With PBEsol, we obtain for tantalum diantimonide (C2/m) an atomic volume of 22.1 Å^3/atom.

Calculations on CuLi2Sb (F-43m) with PBEsol yield a D_calc of 5.429 g cm⁻³, a ⟨d_NN⟩ of 2.705 Å, an a of 6.246 Å and an average distance from the Sb site to its 8 nearest neighbors of 2.705 Å.

Calculations on ZnLa (Pm-3m) (at 4 GPa) with PBEsol yield an a of 3.608 Å, a D_calc of 7.224 g cm⁻³, a ⟨d_NN⟩ of 3.124 Å, a shortest La–X distance (X in the first shell) of 3.124 Å, a longest La bond length in the first coordination shell of 3.124 Å and a volumetric change of -6.380 %. Measurements on ZnLa (Pm-3m) at ambient pressure find a = 3.76 Å (diffraction).

With r²SCAN, we obtain for ditantalum silicide (I4/mcm) an out-of-plane (c-axis) ρλ product of 14.60 10⁻¹⁶ Ω m².

With PET-OMAD-S (machine-learned potential), we obtain for Zn4TeO3 (P-43m) a modulus of rigidity (Hill average) of 24.28 GPa, an E_Hill of 67.55 GPa, a frequency of the highest optical mode at Γ in the computed cell of 401.8 1/cm, an alloy formation enthalpy from the F-43m parent compounds ZnTe and ZnO of 237.7 meV per atom, a ν_H of 0.391 and a polycrystalline longitudinal sound velocity of 4.723 km s⁻¹.

Calculations on zinc-blende InP (F-43m) with SCAN yield an average electron effective mass of 0.07 mₑ. Experimentally, it has an electron mass of 0.08 m_e (300 K).

With PBEsol, we obtain for In2AgNi3 (P-6m2) a lowest ω_opt(Γ) (< 0 if imaginary) of 54.36 1/cm, a phonon contribution to the basal-plane electrical resistivity at 300 K of 18.40 uOhm cm, an e-ph resistivity at 300 K (I ∥ c) of 8.698 uOhm cm, a λ of 0.208 and an electronic mean free path at T = 300 K of 11.46 nm.

Calculations on lithium niobite (P6_3/mmc) ((0001) plane strained biaxially by +1.5%) with HSE06@PBE yield a calculated E_g (direct) of 2.327 eV.